First-principles data

MgZn2O3 in P3m1, #156, uniaxial [11-20] strain of +2.4%, laterally clamped by r²SCAN+D3(BJ) -> total energy per atom referenced to zero strain 4.393 meV per atom, uniaxial stress (tension positive) 4.934 GPa
Fe4Ni3 in I4/mmm, #139 by r²SCAN -> volume 11 Å3/atom
Cs2ScI5 in P4/mmm, #123 by MS0 -> enthalpy of formation -1.7 eV/atom
RbPtO6I in P312, #149 by GGA-PBEsol (remark: without LO-TO splitting) -> highest-frequency Γ mode without LO–TO splitting 645 cm-1
MgTaAu6 in P4/mmm, #123 by GGA-PBEsol -> bulk modulus 154 GPa
Zr3SnSe2Te6 in P2/m by rev-vdW-DF2 -> volume 30 Å3/atom
hexagonal-diamond Ge in P63/mmc by GFN1-xTB (tight binding) (remark: without LO-TO splitting) -> highest-frequency Γ mode without LO–TO splitting 232 cm-1 [experiment: highest zone-centre phonon = 299 cm⁻¹ (4-layer polytype, powder, Raman)]
V4W in R-3m, #166 by PET-OMat-S (machine-learned potential) -> enthalpy of formation 0.0 eV/atom
lead metastannate in R-3, #148 by r²SCAN -> volume 17 Å3/atom [experiment: PbSnO3 (Fd-3m): volume = 15.39 Å³/atom (diffraction)]
PdSnF6 in R-3m, #166 by PET-MAD-S 1.6 (machine-learned potential) (remark: without LO-TO splitting) -> highest-frequency Γ mode without LO–TO splitting 547 cm-1
Ag2UO4 in I4/mmm, #139 by r²SCAN -> hole effective mass (harmonic mean over directions) 1.169 mₑ
Ni3Cu in Pmmn, #59 by GGA-PBEsol -> volume 11 Å3/atom
chlorine in Cmce, #64 by r²SCAN+D3(BJ) -> volume 26 Å3/atom [experiment: volume = 29.12 Å³/atom (160 K, diffraction)]
Nb2Mo3Se10 in Cm, #8, under biaxial strain of -3.6% in the (001) plane, other dimensions fixed by optB88-vdW -> DOS near EF (about ±0.4 eV) 0.311 states/eV per atom
anatase (titanium dioxide) by GFN1-xTB (tight binding) -> volume 10 Å3/atom [experiment: volume = 11.36 Å³/atom (diffraction)]
SiSb4Se7 in P-3m1, #164 by rev-vdW-DF2 -> bulk modulus 39 GPa
alpha-tungsten trioxide in P4/ncc, #130, -0.75% [001] uniaxial strain by WC -> theoretical minimum vertical band gap 0.844 eV [experiment: unstrained WO3 (P21/c): smallest direct gap = 3.5 eV (direct optical gap, photoelectrochemical)]
wurtz-stannite Ag2HgGeS4 in Pmn2_1, #31 by r²SCAN -> electron band mass 0.12 mₑ
GeCu3O4 in Pc, #7 by SevenNet-0 (machine-learned potential) (remark: without LO-TO splitting) -> highest-frequency Γ mode without LO–TO splitting 712 cm-1
cesium hexachlororhenate in Fm-3m, #225 by GGA-PBEsol -> enthalpy of formation -1.4 eV/atom
H6SeSBr2 in R3m, #160, (0001) in-plane biaxial strain of -0.5% by r²SCAN+D3(BJ) (remark: doubtful: it relaxed to a cell whose proportions differ from the given one's by over 8%) -> hole effective mass (harmonic mean over directions) 0.791 mₑ, total energy per atom referenced to zero strain 0.091 meV per atom, mean in-plane stress (negative in compression) -0.170 GPa
NbCoNiAl in F-43m, #216 by DFT-LDA -> DOS near EF (about ±0.2 eV) 1.111 states/eV per atom, average Fermi velocity 1.981 10⁵ m/s, highest spin magnetic moment among all atomic sites 0.000 Bohr magnetons
Pb4SnSe2Te3 in R3m, #160, at p = 2 GPa by HSE -> lattice constant a 4.423 angstrom, c-axis lattice parameter 54.19 angstrom, crystallographic density Dx 8.073 g/cc, mean NN distance 3.103 angstrom, smallest first-neighbour distance of selenium 3.049 angstrom, longest Se–X distance (X = first-shell neighbor) 3.078 angstrom
Rh in Fm-3m, +2.4% uniaxial strain along [111] by HSE -> DOS near EF (about ±0.2 eV) 0.899 states/eV per atom, average Fermi velocity 7.894 10⁵ m/s, total energy per atom referenced to zero strain 11.06 meV per atom, uniaxial stress (tension positive) 10.84 GPa